DFT results

trigonal ordered Ge0.625Si0.375 [P3m1], P at the Si position (site 3 of 3), substituted fraction x = 1/12 | HSE06 (remark: doubtful) | total spin magnetic moment of the cell: 0.459 Bohr magnetons | largest local magnetic moment (spin contribution): 0.019 Bohr magnetons
PtPdTe4 [P21/c], neutral Pd-on-Pt antisite, 24-atom cell | rev-vdW-DF2 | calculated gap between the highest occupied and lowest unoccupied levels: 0.000 eV
orthorhombic LiZnSb [Cmc21], Ga at the Zn position, substituted fraction x = 1/8 | PBEsol | substitution energy E_sub: 0.69 eV
MnP-type CoP, (001) surface, 10.9 Å thick layer | PBEsol | mean NN distance: 2.177 Å | film thickness measured between the outermost atomic centers: 10.04 Å | shortest interatomic contact: 2.144 Å
tetragonal K2CdSiSe4 [I-4], (100) surface, 3.8 Å thick layer | LDA | calculated VBM–CBM gap: 1.44 eV
cubic AlB3N4 [P-43m] | PBE | maximum zone-centre phonon frequency ω_max of the modelled cell: 1015 cm-1 | formation energy referenced to the F-43m phases of BN and AlN: 302.0 meV per atom
trigonal HfSSe [P3m1], 2D form, 3 monolayers | PBE (remark: doubtful) | EA: 5.14 eV
rhombohedral ScInAlGaO6 [R3] | PBE0 | calculated VBM–CBM gap: 5.69 eV
rhombohedral Sb2Te3 [R-3m], 2D form, 2 monolayers | LDA | EA: 4.60 eV
orthorhombic PtNiGe2 [Pmc21], (010) surface, 18.2 Å thick layer | PBE | density of electronic states g(E) within roughly 0.2 eV on either side of the Fermi level: 0.478 states/eV per atom
B2 RuSi, Ge at the Si position, substituted fraction x = 1/16 | r²SCAN | substitution energy E_sub: 0.94 eV
tetragonal Fe2CoPd [P4/mmm], (110) surface, 5.7 Å thick layer | revPBE | work function: 4.40 eV
HfTiSe4 [C2/m], sheet, 2 layers | PBE | work function: 5.32 eV
monoclinic ordered GeS0.5Te0.5 [Cm], (010) surface, 9.9 Å thick layer | PBEsol | E_surf: 0.37 J m⁻²
rhombohedral LaGaO3 [R-3c] | PBE+D3 (remark: doubtful: it includes the strain energy of another functional's geometry) | formation energy per atom: -2.71 eV atom⁻¹
orthorhombic TiNiSi2 [Pmn21], (100) surface, 7.6 Å thick layer | RPBE (remark: doubtful: it includes the strain energy of another functional's geometry) | E_surf: 1.12 J m⁻²
orthorhombic CoNiSi4 [Pmmn], (100) surface, 5.6 Å thick layer | PBEsol | density of electronic states g(E) within roughly 0.2 eV on either side of the Fermi level: 0.492 states/eV per atom
monoclinic Na8Tl2Cl3F5Br2 [Pm] | PBEsol | mean atomic volume: 20.0 Å³/atom
orthorhombic Ta2TiC3 [Immm] | PBE | cell length a: 3.140 Å | lattice constant b: 4.431 Å | c-axis length: 9.409 Å | theoretical density: 11.31 g cm⁻³ | mean NN distance: 2.206 Å | shortest interatomic contact: 2.204 Å
rhombohedral AgLiCl2 [R-3m], (10-10) surface, 6.4 Å thick layer | PBE | ionization energy: 5.86 eV
trigonal ordered Ga0.75Al0.25N [P3m1], neutral vacancy on the N sublattice (site 2 of 4), referenced to the elemental phases, 32 atoms per supercell, biaxial ε∥ = +3% in (0001) | r²SCAN (remark: doubtful: it includes the strain energy of another functional's geometry) | energy of formation: 3.99 eV
orthorhombic TiSnS4 [Imma], (110) surface, 7.6 Å thick layer | PET-OMat-S (machine-learned potential) | E_surf: 0.27 J m⁻²
monoclinic Pd3Ni [C2/c], (001) surface, 8.8 Å thick layer | PBEsol | net spin moment: 0.49 μB per atom
rock-salt LiCl | HSE06 | calculated direct band gap: 7.639 eV; vs measured: band gap = 9.4 eV
cubic Ge3N4 [I-43d], neutral F interstitial, 28-atom simulation cell | optB86b-vdW | total spin magnetic moment of the cell: 1 Bohr magnetons | largest local magnetic moment (spin contribution): 0.089 Bohr magnetons
NiAs-type CrSb, (10-10) surface, 3.5 Å thick layer | PBE (remark: doubtful: a reported test of magnetic order or of stability may not show what is said of it) | net spin moment: 1.54 μB per atom
hexagonal LiHg3 [P63/mmc], neutral B interstitial, +1.2% biaxial (0001) strain, 24-atom supercell, Hg-rich conditions | PET-MAD-S 1.6 (machine-learned potential) | energy of formation: 2.52 eV
monoclinic GeWO5 [Cm] | r²SCAN | calculated VBM–CBM gap: 2.45 eV
rhombohedral NiClI [R3m], 2D form, 2 monolayers | optB88-vdW | net spin moment: 0.65 μB per atom
Mo3WSe2Te6, 2D form | LDA | alloy formation energy referenced to the corresponding W2SeTe3 and Mo2SeTe3 sheets: 1.690 meV per atom
BeTa2 [I4/mcm], neutral Be-on-Ta antisite, 24-atom cell | PBE | density of electronic states g(E) within roughly 0.4 eV on either side of the Fermi level: 0.687 states/eV per atom
rhombohedral Pd2AuCu3Sn6 [R3] | r²SCAN | mean atomic volume: 19.9 Å³/atom